DFT results

* PbGeSeS₃ in P1: GGA-PBEsol density 4.719 g/cm³, mean distance to the nearest neighbour 2.301 Å, lattice constant a 5.593 Å, lattice constant b 5.706 Å, lattice constant c 6.362 Å, mean distance from the Pb site to its 4 nearest neighbours 2.560 Å
* SrCo2ZrO6 in P4/mmm: GGA-PBEsol density 6.543 g/cm³, mean distance to the nearest neighbour 1.983 Å, lattice constant a 3.641 Å, lattice constant c 7.516 Å, mean distance from the Sr site to its 20 nearest neighbours 2.938 Å
* AlB₄P₅ in R3m: GGA-PBEsol density 2.869 g/cm³, mean distance to the nearest neighbour 1.993 Å, lattice constant a 3.286 Å, lattice constant c 41.78 Å, mean distance from the P site to its first shell of neighbours 1.991 Å
* ZrOS in P3m1: rev-vdW-DF2 density 4.508 g/cm³, mean distance to the nearest neighbour 2.274 Å, lattice constant a 3.464 Å, lattice constant c 4.936 Å, mean distance from the Zr site to its 6 nearest neighbours 2.350 Å [experiment: ZrOS (phase not stated): density = 4.87 g/cm³]
* CeGa₂ in P6/mmm: GGA-PBEsol density 7.314 g/cm³, mean distance to the nearest neighbour 2.688 Å, mean distance from the Ce site to its 12 nearest neighbours 3.189 Å
* Au₂Ag₃Pd₃In₂ in Pm, Pm ordering, 42% unlike pairs: GGA-PBEsol density 12.38 g/cm³, mean distance to the nearest neighbour 2.759 Å, lattice constant a 5.210 Å, lattice constant b 2.951 Å, lattice constant c 11.21 Å, β of the conventional cell 99.52 °
* FeZnSSe in Cm: GGA-PBE density 4.576 g/cm³, mean distance to the nearest neighbour 2.354 Å, lattice constant a 6.716 Å, lattice constant b 3.928 Å, lattice constant c 6.741 Å, β of the conventional cell 108.6 °
* SrTiO₃ in P4/mbm: GGA-PBEsol density 5.166 g/cm³, mean distance to the nearest neighbour 2.105 Å, lattice constant a 5.505 Å, lattice constant c 3.893 Å, mean distance from the Ti site to its 6 nearest neighbours 1.946 Å [experiment: SrTiO3 (isometric, Pm-3m): density = 5.13 g/cm³ (single crystal)]
* GaAlSb₂ in P3m1: GGA-PBEsol density 4.902 g/cm³, mean distance to the nearest neighbour 2.652 Å, lattice constant a 4.324 Å, lattice constant c 7.118 Å, shortest distance from Ga to another atom 2.651 Å
* BaMn₂Bi₂ in I4/mmm: GGA-PBEsol (remark: not the ground state) density 8.133 g/cm³, mean distance to the nearest neighbour 2.935 Å, lattice constant a 4.534 Å, lattice constant c 13.21 Å, mean distance from the Bi site to its 4 nearest neighbours 2.758 Å [experiment: a = 4.49, c = 14.687 Å (ThCr2Si2-type tetragonal, 300 K, powder XRD)]
* orthorhombic TaNi₃: r²SCAN density 12.33 g/cm³, mean distance to the nearest neighbour 2.505 Å, lattice constant a 4.211 Å, lattice constant b 5.064 Å, lattice constant c 4.508 Å, mean distance from the Ta site to its 12 nearest neighbours 2.583 Å [experiment: a = 4.24, b = 5.1, c = 4.52 Å (diffraction, on the paper's own axes)]
* Cu₄PtNi₂Al in R3̄m: GGA-PBEsol density 10.37 g/cm³, mean distance to the nearest neighbour 2.458 Å, lattice constant a 4.061 Å, lattice constant c 19.96 Å, mean distance from the Cu site to its 14 nearest neighbours 2.655 Å
* WSi₂ in P6/mmm: r²SCAN density 9.657 g/cm³, mean distance to the nearest neighbour 2.514 Å, lattice constant a 4.299 Å, lattice constant c 2.578 Å, shortest distance from W to another atom 2.578 Å [experiment: WSi2 (I4/mmm): density = 9.86 g/cm³]
* LaB₆ in Pm3̄m: GGA-PBEsol density 4.797 g/cm³, mean distance to the nearest neighbour 1.848 Å, lattice constant a 4.132 Å, mean distance from the La site to its 24 nearest neighbours 3.036 Å [experiment: density = 4.72 g/cm³ (cubic, CsCl type), a = 4.156 Å (cubic hexaboride)]
* TiW₃Co₈ in P4̄m2: GGA-PBEsol density 12.64 g/cm³, mean distance to the nearest neighbour 2.437 Å, lattice constant a 4.634 Å, lattice constant c 6.549 Å, mean distance from the W site to its 16 nearest neighbours 2.744 Å
* Cr₂NBr in P3m1: GGA-PBE (remark: doubtful) density 5.674 g/cm³, mean distance to the nearest neighbour 2.045 Å, lattice constant a 3.259 Å, lattice constant c 6.297 Å, mean distance from the Cr site to its first shell of neighbours 1.877 Å
* NaTlSb2S4 in C2/m: GGA-PBEsol density 5.218 g/cm³, mean distance to the nearest neighbour 2.698 Å, lattice constant a 13.88 Å, lattice constant b 3.961 Å, lattice constant c 7.051 Å, β of the conventional cell 100.5 °
* ZrSi₂N₄ in Pm: GGA-PBE density 3.884 g/cm³, mean distance to the nearest neighbour 1.801 Å, lattice constant a 7.853 Å, lattice constant b 3.086 Å, lattice constant c 7.863 Å, β of the conventional cell 114.1 °
* MgSnS₂ in P6̄m2: rev-vdW-DF2 density 2.919 g/cm³, mean distance to the nearest neighbour 2.508 Å, lattice constant a 4.029 Å, lattice constant c 16.77 Å, mean distance from the Mg site to its 3 nearest neighbours 2.339 Å
* Hf₂ZrTiS₈ in P4̄2m: LDA density 5.503 g/cm³, mean distance to the nearest neighbour 2.431 Å, lattice constant a 6.081 Å, lattice constant c 6.141 Å, mean distance from the S site to its first shell of neighbours 2.473 Å
* Sr₂BiTaO₆ in P4/mmm: GGA-PBEsol density 7.268 g/cm³, mean distance to the nearest neighbour 2.226 Å, lattice constant a 4.225 Å, lattice constant c 8.463 Å, mean distance from the Bi site to its 6 nearest neighbours 2.178 Å
* ScB₂N₃ in C2/m: r²SCAN+rVV10 density 2.793 g/cm³, mean distance to the nearest neighbour 1.522 Å, lattice constant a 13.86 Å, lattice constant b 2.659 Å, lattice constant c 8.164 Å, β of the conventional cell 120.9 °
* ScInBN₃ in P3̄m1: GGA-PBE density 5.895 g/cm³, mean distance to the nearest neighbour 2.111 Å, lattice constant a 3.047 Å, lattice constant c 14.89 Å, mean distance from the B site to its 6 nearest neighbours 1.993 Å
* Zn₂SSe in P4/mmm: GGA-PBEsol density 5.858 g/cm³, mean distance to the nearest neighbour 2.574 Å, lattice constant a 3.641 Å, lattice constant c 5.171 Å, mean distance from the Zn site to its 6 nearest neighbours 2.578 Å